Simulation summary

We ran r²SCAN on TlLi3 (Pm-3m) and found that its bulk modulus K is 23 GPa. When ordered Hg0.5Cd0.5S (P3m1) is calculated with r2SCAN+rVV10, the bulk modulus K is 62 GPa. We ran GGA-PBE on ScNiB4 (Cmmm) and found that its bulk modulus K is 212 GPa. We ran r²SCAN on BeTi6As2 (P-62m) and found that its bulk modulus K is 142 GPa. We ran r2SCAN+rVV10 on CoSr2O2Br2 (I4/mmm) and found that its bulk modulus K is 51 GPa. When Al3ZnLa (I4mm) is calculated with r²SCAN, the bulk modulus K is 77 GPa. When antiperovskite BiMg3N is calculated with r²SCAN, the bulk modulus K is 81 GPa. When Ir3Re (P63/mmc) is calculated with GGA-PBE, the bulk modulus K is 363 GPa. When Be3Sc2LiSi3 (P63/mcm) is calculated with r²SCAN, the bulk modulus K is 81 GPa. When Zn5Ni3La4 (Pm) is calculated with GGA-PBE, the bulk modulus K is 63 GPa. When FeCaOS (P63mc) is calculated with r²SCAN, the bulk modulus K is 77 GPa. When PtRhTa (Imm2) is calculated with r²SCAN, the bulk modulus K is 263 GPa. When BeNiSi (Pnma) (no spin) is calculated with r²SCAN, the bulk modulus K is 178 GPa. When Mn3Re (Pm-3n) (no spin) is calculated with GGA-PBE, the bulk modulus K is 296 GPa. When Zn2AgCs3As3 (P-62m) is calculated with r2SCAN+rVV10, the bulk modulus K is 35 GPa. As measured, Mo2B (I4/mcm) has a bulk modulus of 310 GPa (powder, XRD in a diamond anvil cell to 40 GPa). We ran r²SCAN on tetragonal Mo2B (no spin) and found that its bulk modulus K is 305 GPa.